Simulation summary

| compound | symmetry | case | theory | remark | result | lab value |
|---|---|---|---|---|---|---|
| alpha-Ga2O3 | R-3c | (0001) surface, 6.8 Å film | revTPSS | doubtful: it includes the strain energy of another functional's geometry | surface energy 0.96 J/m2 | - |
| SnGe2STe2 | Cm | (010) surface, 6.3 Å film | PBE0@PBE | - | ionization potential 5.30 eV | - |
| Cd3ZnO4 | C2/m | - | PBE0 | - | calculated smallest direct gap 1.682 eV | Cd3ZnO4 (alloy, Fm-3m): optical gap 2.8 eV |
| CaCdI4 | P2/m | sheet, 1 layer | PBE+D3(BJ) | - | electron affinity 4.06 eV | - |
| corundum-type In2O3 | - | - | MACE-MPA-0 (machine-learned potential) | - | volume 13.2 Å³/atom | volume 12.61 Å³/atom (diffraction) |
| elpasolite Cs2KScCl6 | Fm-3m | - | GGA-PBE | - | lattice constant a 11.07 Å | a = 10.88 Å (elpasolite (cubic K2NaAlF6 type), powder X-ray diffraction) |
| NaCl-type RbH(110) surface | - | 10.5 Å film | PET-OMAD-S (machine-learned potential) | - | surface energy 0.26 J/m2 | - |
| SiGe3O8 | C2 | - | MACE-MPA-0 (machine-learned potential) | - | highest zone-centre vibration of the computed cell 1015 cm⁻¹; energy of mixing from SiO2 and GeO2 in the P43212 structure 5.099 meV/atom | - |
| NaLiTiCoO4 | Cm | - | PET-OMat-S (machine-learned potential) | - | highest zone-centre vibration of the computed cell 596.1 cm⁻¹ | - |
| CoCu(11-20) surface | P-6m2 | 4.9 Å film | GGA-PBEsol | - | mean distance to the nearest neighbour 2.350 Å; distance between the film's outermost nuclei 3.632 Å; shortest distance between two atoms 2.301 Å | - |
| Sn2S3Te | P3m1 | Cl incorporated on the S sublattice (site 2 of 3), 1 in 12 | r2SCAN+D3(BJ) | - | lattice constant a 3.785 Å; lattice constant c 12.31 Å; mean distance from the doped site to its 3 nearest neighbours 2.787 Å; change in volume per atom 1.523 % | - |
| In3N2As | Imm2 | (100) surface, 3.7 Å film | DFT-LDA | - | electron affinity 3.80 eV | - |